Simulation summary

Within DFT (r2SCAN), Ni2Ge3Si (space group Aem2) (at 3 GPa) is found to have a mean atomic volume of 14.0 Å³ per atom.

Cd$_2$Hg$_2$Te$_3$S (space group P1, no. 1) (-1% uniaxial strain along [001]) was studied in DFT (r2SCAN), where its mean atomic volume equals 32.7 Å³ per atom.

Cd$_2$Pb$_4$Se$_3$S$_3$ (space group P1, no. 1) was studied in PET-OMAD-S (machine-learned potential), where its mean atomic volume equals 25.2 Å³ per atom.

Cs2NaNbOBr5 (space group I4mm) was studied in DFT-PBEsol, where its mean atomic volume equals 30.2 Å³ per atom.

Within PET-MAD-S 1.6 (machine-learned potential), In$_3$Ga$_4$Sb$_3$As$_4$ (space group R3m, no. 160) is found to have a mean atomic volume of 27.8 Å³ per atom.

monoclinic ScOF (space group P21/c) was studied in DFT (r2SCAN), where its mean atomic volume equals 11.5 Å³ per atom. Experimentally, it has a volume of 11.46 Å³/atom (diffraction).

Hg$_3$Zn$_3$Se$_4$Te$_2$ (space group P3m1, no. 156) (+3% biaxial strain in the (0001) plane) was studied in DFT-PBEsol, where its mean atomic volume equals 28.3 Å³ per atom.

Xe (space group P6$_3$/mmc, no. 194) was studied in rev-vdW-DF2, where its mean atomic volume equals 59.8 Å³ per atom.